{"compound": "TiNb intermetallic", "space_group": "P4/nmm", "system": "(110) face, t_film = 4.6 Å", "method": "GGA-PBEsol", "computed bandgap energy [eV]": 0.00}
{"compound": "Ta2RuAl3 intermetallic", "space_group": "P63/mmc", "system": "(10-10) face, t_film = 4.4 Å", "method": "HSE", "computed bandgap energy [eV]": 0.00}
{"compound": "Mg2Zn3SSe4", "space_group": "Cm", "method": "HSEsol", "computed bandgap energy [eV]": 2.73}
{"compound": "CuGaGe (copper gallium germanide)", "space_group": "F-43m", "system": "(110) face, t_film = 8.2 Å", "method": "HISS+SOC", "computed bandgap energy [eV]": 0.00}
{"compound": "Hf5AlPb2 intermetallic", "space_group": "I4/mcm", "system": "(101) face, t_film = 12.3 Å", "method": "HSE03", "computed bandgap energy [eV]": 0.00}
{"compound": "YZrB4 (yttrium zirconium boride)", "space_group": "P6/mmm", "system": "(11-20) face, t_film = 8.0 Å", "method": "GGA-PBEsol", "computed bandgap energy [eV]": 0.00}
{"compound": "NiAsS", "space_group": "Pca21", "system": "(100) surface, 11.2 Å film", "method": "HSE", "computed bandgap energy [eV]": 0.00}
{"compound": "Ti2Ni2GeSi (010) surface", "space_group": "Pmc21", "system": "t_film = 14.0 Å", "method": "HSE", "computed bandgap energy [eV]": 0.00}
{"compound": "CaLaS2 (calcium lanthanum sulfide)", "system": "(110) slab, roughly 12 Å in thickness, a {100} face of the cubic parent, outermost calcium substituted with lead", "method": "HSEsol", "computed bandgap energy [eV]": 0.00}
{"compound": "IrRhAl6", "space_group": "C2/m", "method": "SOGGA11", "computed bandgap energy [eV]": 0.00}
{"compound": "Ta3Ru2Al", "space_group": "P4/mmm", "system": "(110) surface, 8.4 Å film", "method": "HSE12s+SOC", "computed bandgap energy [eV]": 0.00}
{"compound": "BiSe2 (bismuth selenide)", "space_group": "P-1", "method": "r2SCAN+rVV10", "computed bandgap energy [eV]": 0.77}
{"compound": "TaMoS3Se", "space_group": "Cm", "system": "sheet, 3 layers", "method": "HSE06+D3(BJ)", "computed bandgap energy [eV]": 0.00}
{"compound": "Zn4Se2STe", "space_group": "I-42m", "method": "HSE", "computed bandgap energy [eV]": 2.34}
{"compound": "Sc4Ni2GaGe4 (scandium nickel gallium germanide)", "space_group": "C2/m", "system": "(110) face, t_film = 7.6 Å", "method": "HSE", "computed bandgap energy [eV]": 0.00}
{"compound": "TiVO4 (titanium vanadium oxide)", "space_group": "P21/m", "system": "(010) face, t_film = 11.0 Å", "method": "HSE", "computed bandgap energy [eV]": 1.98}
{"compound": "Ag9Cu intermetallic", "space_group": "P4/mmm", "system": "(110) face, t_film = 4.1 Å", "method": "r²SCAN", "computed bandgap energy [eV]": 0.00}
{"compound": "Zn4SSePo2", "space_group": "I-42m", "method": "LDA", "remark": "doubtful: the gap is so narrow that the bands may be crossed or inverted", "computed bandgap energy [eV]": 0.08}
{"compound": "trirutile-type MgBi2O6 (001) surface", "system": "t_film = 19.6 Å", "measured": "bulk MgBi2O6 (trirutile, P42/mnm): band gap = 1.66 eV (powder, UV-Vis diffuse reflectance)", "method": "HISS+SOC", "computed bandgap energy [eV]": 2.40}
{"compound": "Sc3AsS2", "space_group": "P-3m1", "method": "r²SCAN", "computed bandgap energy [eV]": 0.00}
{"compound": "CdCN2 (11-20) surface", "space_group": "R-3m", "system": "t_film = 5.3 Å", "method": "HSE", "computed bandgap energy [eV]": 3.33}
{"compound": "Sc4IrCu2Al", "space_group": "R-3m", "system": "(10-10) surface, 5.3 Å film", "method": "LDA", "computed bandgap energy [eV]": 0.00}
{"compound": "Sc2InSe (scandium indium selenide)", "space_group": "P63/mmc", "system": "(11-20) face, t_film = 5.4 Å", "method": "HSE", "computed bandgap energy [eV]": 0.00}
{"compound": "In5P4Sb", "space_group": "I-4", "method": "r²SCAN", "computed bandgap energy [eV]": 0.76}